Calculated properties

## PtI₃Cl (Pc, #7)
r2SCAN+rVV10 results
mean atomic volume: 31.9 A^3/atom

## copper germanium selenide (Cu₂GeSe₃) (I4̄m2, #119)
r²SCAN results
mean atomic volume: 22.0 A^3/atom
experiment: Cu2GeSe3 (Cc): volume = 21.48 Å³/atom (293 K, diffraction)

## BaAcMgTaO₆ (I4̄, #82)
r²SCAN results
mean atomic volume: 13.4 A^3/atom

## L12 TiIr₃ (Pm3̄m, #221)
GGA-PBE results
mean atomic volume: 14.5 A^3/atom
experiment: volume = 14.36 Å³/atom (diffraction)

## RbOsCl₆ (R3̄, #148)
r2SCANh results
mean atomic volume: 27.4 A^3/atom

## cesium dititanate (Cs₂Ti₂O₅) (C2/m, #12)
HSEsol results
mean atomic volume: 17.3 A^3/atom

## CuICl (P2₁/c, #14)
r2SCAN+rVV10 results
mean atomic volume: 27.0 A^3/atom

## orthorhombic BaZn₂As₂
r²SCAN results
mean atomic volume: 23.2 A^3/atom
experiment: volume = 23.19 Å³/atom (diffraction)

## CsPdF₄ (P4/mbm, #127)
r²SCAN results
mean atomic volume: 17.3 A^3/atom

## selenium (Se) (P3̄m1, #164)
GGA-PBE results
mean atomic volume: 26.2 A^3/atom
experiment: Se (P21/c): volume = 30.28 Å³/atom (diffraction)

## Co₂VGe (Fm3̄m, #225)
r²SCAN results
mean atomic volume: 11.7 A^3/atom

## CsB₂F₇ (Imm2, #44)
GGA-PBE results
mean atomic volume: 20.7 A^3/atom

## MoCoBe (Cmcm)
r²SCAN results
mean atomic volume: 11.2 A^3/atom

## CaAuGa (Pnma, #62)
r²SCAN results
mean atomic volume: 21.2 A^3/atom
experiment: volume = 21.31 Å³/atom (diffraction)

## RbIF₈ (Amm2, #38)
r²SCAN results
mean atomic volume: 15.4 A^3/atom

## Sr2Cu2O5 (P4/mmm)
GGA-PBEsol results
mean atomic volume: 12.2 A^3/atom

## Th₃Au₄ (R3̄, #148)
r²SCAN results
mean atomic volume: 24.7 A^3/atom

## AcPtSb (P63/mmc)
r2SCAN+rVV10 results
mean atomic volume: 27.0 A^3/atom

## TaNbO5 (P-1)
GGA-PBE results
mean atomic volume: 12.4 A^3/atom

## mercuric oxide (HgO) (P4₁22, #91)
r2SCAN+rVV10 results
mean atomic volume: 16.9 A^3/atom
experiment: HgO (Imm2): volume = 16.13 Å³/atom (diffraction)

## BaCaSiO₄ (P3m1, #156)
GGA-PBE results
mean atomic volume: 15.0 A^3/atom
experiment: BaCaSiO4 (P63mc): volume = 13.17 Å³/atom (diffraction)

## GdRu₂Si₂ (I4/mmm, #139)
r²SCAN results
mean atomic volume: 16.7 A^3/atom

## Cu₅Ni₃O₈ (R3̄m, #166)
r²SCAN results
mean atomic volume: 10.4 A^3/atom

## Fe3Co2Ir3 (R-3m)
r²SCAN results
mean atomic volume: 13.1 A^3/atom

## RbScS₂ (R3̄m, #166)
r2SCAN+rVV10 results
mean atomic volume: 24.0 A^3/atom
experiment: volume = 23.98 Å³/atom (293 K, diffraction)

## Hf₃InB (Pm3̄m, #221)
r²SCAN results
mean atomic volume: 19.3 A^3/atom

## CrVTeBr₃ (C2/m, #12)
r2SCAN+U+rVV10 results
mean atomic volume: 26.3 A^3/atom

## zinc tetrafluoroberyllate (ZnBeF₄) (I4̄, #82)
r2SCAN+rVV10 results
mean atomic volume: 14.2 A^3/atom

## Rb₂VCl₄ (Cmcm, #63)
r2SCAN+rVV10 results
mean atomic volume: 28.0 A^3/atom

## Na3Ni4O8 (P2/m)
r2SCAN+U results
mean atomic volume: 10.2 A^3/atom

## W₃Te₂Br₂ (P1̄, #2)
r2SCAN+D4 results
mean atomic volume: 25.5 A^3/atom

## ScHfTaO₆ (Cc, #9)
GGA-PBE results
mean atomic volume: 13.8 A^3/atom